DFT results

WMoSe2S2 (space group P3m1)
functional: PBE+D3(BJ)
average volume per atom: 18.5 Å3/atom

WPt (space group P4/mmm), neutral W vacancy, 32-atom cell, W-rich
functional: PET-MAD-S 1.6 (machine-learned potential)
defect formation enthalpy ΔH$_{f}$: 1.15 eV

bcc potassium, (001) face, 13.0 Å slab
functional: r2SCAN
vacuum work function: 2.11 eV
measured: K (Im-3m): work function 2.2 eV (value at 0 K)

CuScSi, (10$\bar{1}$0)-oriented slab, approximately 11 Å thick, indexed in the ordered unit cell, with Li on the outermost Sc sites
functional: PBEsol
average distance from each atom to its closest neighbor: 2.497 Å
height difference Δz between the highest and lowest atoms: 9.934 Å
d$_{NN}$ between a substituted site and the rest of the film: 2.597 Å

NiCo (space group No. 123)
functional: LDA
total magnetic moment per atom: 1.08 μB/atom
measured: Co0.5Ni0.5 (alloy, fcc, Fm-3m): saturation moment per atom 1.173 μB (298 K)

InSc$_{2}$YN$_{4}$ (space group No. 119), (100) face, 9.3 Å slab
functional: PW91
remark: doubtful: it includes the strain energy of another functional's geometry
surface energy: 0.94 J/m^2

Ca$_{3}$GeO (space group No. 74)
functional: mBJ
calculated largest spacing between adjacent energy levels near the Fermi level: 0.492 eV
calculated energy gap between occupied and unoccupied states: 0.492 eV
measured: band gap 0.8 eV (powder, diffuse reflectance)

InScO3 (space group R32), neutral O vacancy (site 1 of 2), 40-atom cell
functional: PBE
calculated largest spacing between adjacent energy levels near the Fermi level: 2.182 eV
calculated energy gap between occupied and unoccupied states: 2.182 eV

zinc-blende indium antimonide (space group No. 216), (110) face, 9.4 Å slab
functional: PBE
surface energy: 0.35 J/m^2

fcc rhodium, (110) face, 8.0 Å slab
functional: r2SCAN
remark: doubtful: it includes the strain energy of another functional's geometry
surface energy: 2.52 J/m^2

4H-silicon carbide, (10$\bar{1}$0) face, slab thickness 10.7 Å, H-passivated
functional: PBEsol
surface energy γ relative to the bulk crystal and gas-phase H$_{2}$: -0.029 J/m^2

ordered PbS$_{0.8}$Se$_{0.2}$ (space group No. 166)
functional: PBE
remark: doubtful: the gap is so narrow that the bands may be inverted
CBM effective mass: 0.12 m_0